At the DFT-LDA level, BiCuOSe (P4/nmm) shows a volume of 16.4 Å³/atom. In experiments on Cs2TeBr6 (Fm-3m), the volume is 35.85 Å³/atom (diffraction). According to AM05, vacancy-ordered double perovskite Cs₂TeBr₆ has a volume of 39.4 Å³/atom. According to HSE06+D3, cubic LaFe₄Sb₁₂ (Im-3) has a volume of 21.7 Å³/atom. Measurements on Zn2In2S5 (R3m) find a volume of 22.00 Å³/atom (diffraction). At the r2SCAN+D3 level, rhombohedral Zn₂In₂S₅ (R3m) shows a volume of 21.7 Å³/atom. In experiments on Rb3Ta2AsS11 (Cc), the volume is 25.67 Å³/atom (100 K, diffraction). According to GGA-PBEsol, monoclinic Rb₃Ta₂AsS₁₁ (Cc) has a volume of 25.8 Å³/atom. In experiments on KFeO2 (Pbca), the volume is 15.55 Å³/atom (diffraction). According to HSE, orthorhombic KFeO₂ (Pbca) has a volume of 15.8 Å³/atom. Measurements on Cs2MgGe3Se8 (P212121) find a volume of 30.95 Å³/atom (293 K, diffraction). At the BEEF-vdW level, orthorhombic Cs₂MgGe₃Se₈ (P2₁2₁2₁) shows a volume of 35.1 Å³/atom. In the lab, InN (P63mc) shows a volume of 15.39 Å³/atom (diffraction). At the optB88-vdW level, wurtzite InN shows a volume of 15.9 Å³/atom.